{"formula": "Bi4Se4I3Br", "sg": "Pm", "xc": "DFT (r2SCAN)", "formation energy [eV atom⁻¹]": -0.59}
{"formula": "ordered Hf0.25Ti0.75", "sg": "P6_3/mmc", "xc": "PET-OMat-S (machine-learned potential)", "formation energy [eV atom⁻¹]": 0.02}
{"formula": "HfTi2N3", "sg": "P-3m1", "xc": "RPBE", "formation energy [eV atom⁻¹]": -1.52}
{"formula": "delta′-Ti2N", "sg": "I41/amd", "xc": "DFT-LDA", "remark": "doubtful: it includes the strain energy of another functional's geometry", "formation energy [eV atom⁻¹]": -1.77, "observed": "Ti2N (P42/mnm): formation enthalpy = -397.4 kJ/mol (handbook value quoted as experimental)"}
{"formula": "Ga2S2Se", "sg": "Cc", "xc": "DFT (PBEsol)", "formation energy [eV atom⁻¹]": -0.64}
{"formula": "HfZrSn2O8", "sg": "P-1", "xc": "rSCAN", "remark": "doubtful: it includes the strain energy of another functional's geometry", "formation energy [eV atom⁻¹]": -2.87}
{"formula": "NiCuAl3", "sg": "P-3m1", "xc": "DFT-LDA", "remark": "doubtful: it includes the strain energy of another functional's geometry", "formation energy [eV atom⁻¹]": -0.44}
{"formula": "ordered Sn0.2Si0.7Ge0.1", "sg": "Cm", "xc": "MACE-MPA-0 (machine-learned potential)", "formation energy [eV atom⁻¹]": 0.08}